Computed values

Compound; Symmetry; Case; measured; Method; Cell volume per atom [Å³/atom]
ordered Ba1.5Sr0.5Sb; Immm, no. 71; -; -; optB88-vdW; 43.0
CuPt-ordered GaSb0.5As0.5; -; -; -; GGA-PBEsol; 25.6
Fe2CoAu; Pmmm; -; -; PET-OMat-S (machine-learned potential); 13.2
CdZnSeTe; R3m, no. 160; -; -; Stillinger-Weber (force field); 28.1
PdAuSn4Bi4; P222_1, no. 17; superlattice period 2 + 2; -; MACE-MPA-0 (machine-learned potential); 27.6
CoNiB2; Amm2, no. 38; -; -; SevenNet-l3i5 (machine-learned potential); 7.9
ordered AlSb0.5As0.5; P-4m2, no. 115; superlattice period 2 + 2; -; LDA; 25.2
LaYLuAlO6; R3, no. 146; superlattice period 2 + 2; -; SevenNet-0 (machine-learned potential); 13.6
ordered TiSi0.5Ge0.5; Pmmm, no. 47; -; -; PET-MAD-S 1.6 (machine-learned potential); 15.2
Ni3S2; R32, no. 155; -; volume 13.60 Å³/atom (diffraction); LDA; 12.5
PbSi2Ge3; Imm2, no. 44; -; -; LDA; 23.0
ordered In0.5Al0.5As; P3m1, no. 156; -; -; r²SCAN; 25.6
WSeS; P-3m1, no. 164; superlattice period 2 + 2; -; PET-OMat-S+D3(BJ) (machine-learned potential); 18.8
GeSSe; P3m1, no. 156; -; -; r²SCAN+D3(BJ); 21.3
anatase (TiO2); -; -; volume 11.36 Å³/atom (diffraction); GGA-PBEsol; 11.3
WN; P6_3/mmc, no. 194; -; WN (P-6m2): volume 10.23 Å³/atom (diffraction); r²SCAN; 10.1